Simulation summary

Task: estimate the r2SCAN+D3(BJ) result for triclinic Ga3 In3 S1 Se2 Te3 [P1, triclinic].
Answer: volume per atom 29 Å^3/atom

Task: estimate the SevenNet-0 (machine-learned potential) result for hexagonal Br1 F2 Rb1 [P6_3/mmc, hexagonal] ((0001)-plane biaxial strain: +1%).
Answer: volume per atom 28 Å^3/atom

Q: What does PBEsol give for orthorhombic Hf1 Ta2 W3 [Amm2, orthorhombic]?
A: The volume per atom is 17 Å^3/atom.

Q: What does PET-OMat-S (machine-learned potential) give for tetragonal Co2 Cs1 P2 [I4/mmm, tetragonal] (+0.8% strain applied along the [001] axis)?
A: The volume per atom is 20 Å^3/atom.

Task: estimate the PBEsol result for hexagonal Hf1 Pt1 Zn4 [P6/mmm, hexagonal].
Answer: volume per atom 15 Å^3/atom

Q: What does PET-OMat-S (machine-learned potential) give for tetragonal As1 Sb1 Sr4 [P4/mmm, tetragonal]?
A: The volume per atom is 37 Å^3/atom.

Task: estimate the PET-OMat-S (machine-learned potential) result for zinc-blende InN (under an applied pressure of 5 GPa).
Answer: volume per atom 16 Å^3/atom
In the lab, InN (P63mc) at ambient pressure shows a volume of 15.39 Å³/atom (diffraction).

Q: What does LDA give for CrB-type YSi [Cmcm, orthorhombic] ((100)-plane biaxial strain: +3%)?
A: The volume per atom is 21 Å^3/atom.

Q: What does MACE-MPA-0 (machine-learned potential) give for monoclinic O5 Sb2 [C2/c, monoclinic]?
A: The volume per atom is 12 Å^3/atom.
In the lab, O5 Sb2 (C2/c) shows a volume of 11.37 Å³/atom (diffraction).

Task: estimate the HSE06 result for tetragonal As4 Cd1 Sn2 Zn1 [I-4, tetragonal] (under an applied pressure of 1.5 GPa).
Answer: volume per atom 26 Å^3/atom

Q: What does r2SCAN give for Nb5W [C2/m]?
A: The volume per atom is 18 Å^3/atom.

Task: estimate the PBEsol result for α-Ti3C2Si.
Answer: volume per atom 12 Å^3/atom
As measured, Ti3C2Si (P63/mmc) has a volume of 12.06 Å³/atom (diffraction).

Q: What does BEEF-vdW give for hexagonal In2 Pd1 Pt1 Ti2 [P-6m2, hexagonal]?
A: The volume per atom is 18 Å^3/atom.

Task: estimate the WC result for monoclinic Cs2 Mg2 S4 Sr1 [C2/m, monoclinic].
Answer: volume per atom 29 Å^3/atom

Q: What does SevenNet-0 (machine-learned potential) give for MnWV4 [I-4m2]?
A: The volume per atom is 14 Å^3/atom.

Q: What does PET-OMAD-S+D3(BJ) (machine-learned potential) give for α-AgGaO2 [R-3m] (+1.5% uniaxial strain along [1-100])?
A: The volume per atom is 12 Å^3/atom.
In the lab, unstrained AgGaO2 (Pna21) shows a volume of 13.59 Å³/atom (293 K, diffraction).

Task: estimate the HSE06 result for trigonal Al4 P3 Sb1 [P3m1, trigonal].
Answer: volume per atom 22 Å^3/atom

Q: What does PBEsol give for orthorhombic Ge1 P2 Zn1 [C222, orthorhombic]?
A: The volume per atom is 20 Å^3/atom.
Measurements on Ge1 P2 Zn1 (I-42d) find a volume of 20.05 Å³/atom (diffraction).

Q: What does AM05 give for cubic Ag4 Si1 [Im-3m, cubic]?
A: The volume per atom is 20 Å^3/atom.

Task: estimate the vdW-DF2 result for tetragonal Al2 Cu1 Pt1 [I4/mmm, tetragonal].
Answer: volume per atom 15 Å^3/atom

Task: estimate the PET-OMAD-S (machine-learned potential) result for monoclinic Li1 P1 S1 Se1 [Pm, monoclinic].
Answer: volume per atom 18 Å^3/atom

Q: What does LDA give for orthorhombic Cd1 S2 Se2 Zn3 [Amm2, orthorhombic]?
A: The volume per atom is 21 Å^3/atom.

Task: estimate the HSEsol result for trigonal Al4 As3 In2 P3 [P3m1, trigonal].
Answer: volume per atom 23 Å^3/atom

Task: estimate the PET-OMat-S (machine-learned potential) result for orthorhombic Cd2 Hg3 S3 Se2 [Imm2, orthorhombic] ((001)-plane biaxial strain: -1.2%).
Answer: volume per atom 28 Å^3/atom